First-principles data

According to r²SCAN+rVV10, TlAgBi2SnSe3S2 (R3m, rhombohedral) has a calculated bandgap of 0.22 eV. At the HSE06 level, HgGa2SiAs4 (I-4) shows a calculated bandgap of 0.60 eV. At the HSE06 level, thallium copper indium telluride (TlCuIn2Te4) (I-4, tetragonal) shows a calculated bandgap of 0.32 eV. According to r²SCAN+rVV10, KIrTe2 (R-3m) has a calculated bandgap of 1.11 eV. According to HSE06, Mg3Nb6O11 (P-3m1) has a calculated bandgap of 1.23 eV. At the HSE06 level, Li6Cd5SnSb4 (I-4) shows a calculated bandgap of 0.93 eV. According to HSE06, Cd3ZnGe2Si2As8 (P-4, tetragonal) has a calculated bandgap of 1.05 eV. According to DD-RSH-CAM with spin-orbit coupling, CsNaCaI3Br (Pnma, orthorhombic) has a calculated bandgap of 5.67 eV. According to DD-r²SCANH with spin-orbit coupling, sodium tantalum oxide (NaTaO3) (R-3c, rhombohedral) has a calculated bandgap of 4.87 eV. Experiment gives NaTaO3 (phase not stated) a band gap of 4.0 eV (powder, NiO-loaded photocatalyst). According to DD-r²SCANH with spin-orbit coupling, Ge5As4P25 (P-1, triclinic) has a calculated bandgap of 0.81 eV. At the r2SCAN level, Cu2AsPS2 (P3_1, trigonal) shows a calculated bandgap of 0.64 eV. According to DD-r²SCANH with spin-orbit coupling, Rb3K3BaHfNb6O21 (P1, triclinic) has a calculated bandgap of 4.35 eV. According to HSE06, bismuth cadmium telluride (Bi2CdTe4) (R-3m, rhombohedral) has a calculated bandgap of 0.91 eV. At the HSE06+D3 level, TeO2 (P2_1/c, monoclinic) shows a calculated bandgap of 3.41 eV. Experimentally, TeO2 (α, P41212) has an optical gap of 3.75 eV. At the r2SCAN level, HfTa3Ir4Sn4 intermetallic (P-43m, cubic) shows a calculated bandgap of 0.00 eV. At the G0W0 with spin-orbit coupling level, CsRbSnBrCl5 (Imm2, orthorhombic) shows a calculated bandgap of 4.93 eV. According to HSE06, Ga2GeSe (Pna2_1, orthorhombic) has a calculated bandgap of 1.06 eV. At the HSE06 level, sodium tin oxide (Na2Sn2O3) (I2_13, cubic) shows a calculated bandgap of 0.53 eV. According to r2SCAN, manganese iron silicide (MnFeSi2) (P2_1, monoclinic) has a calculated bandgap of 0.00 eV. According to HSE06, Ga2Al4O9 (P-3c1) has a calculated bandgap of 6.63 eV. According to HSE06, YScTe2S2 (P1) has a calculated bandgap of 0.44 eV. At the HSE06 level, strontium palladium oxide (SrPd3O4) (Pm-3n, cubic) shows a calculated bandgap of 0.32 eV. Experimentally, it has a band gap of 0.22 eV (cubic NaPt3O4-type, ceramic, transport measurements). According to HSE06+D3, CrS2 (P63/mmc) (no spin) has a calculated bandgap of 1.16 eV. At the OFR2 level, CoNi2 intermetallic (Immm, orthorhombic) shows a calculated bandgap of 0.00 eV.